Calculated properties

PtHo$_3$ [Pnma] was studied in r2SCAN, where its volume equals 27 Å³/atom.
Within r2SCAN, LiV2N3 [Cmcm] is found to have a volume of 10 Å³/atom.
Within r2SCAN, Ga$_3$ZnTi$_4$ [Fmmm] is found to have a volume of 15 Å³/atom.
CrGaO$_3$ [R-3] was studied in r2SCAN+U, where its volume equals 10 Å³/atom.
In experiments on In2Ge2O7 (C2/m), the volume is 12.54 Å³/atom (diffraction). In$_2$Ge$_2$O$_7$ [Fd-3m] was studied in r2SCANh, where its volume equals 10 Å³/atom.
Cd$_5$AuBa$_2$ [Cmcm] was studied in r2SCAN, where its volume equals 29 Å³/atom.
Within r2SCAN+U, WFe$_3$Li$_2$O$_8$ [C2] is found to have a volume of 11 Å³/atom.
Within r2SCAN+rVV10, MoY$_6$O$_{12}$ [R-3] is found to have a volume of 13 Å³/atom.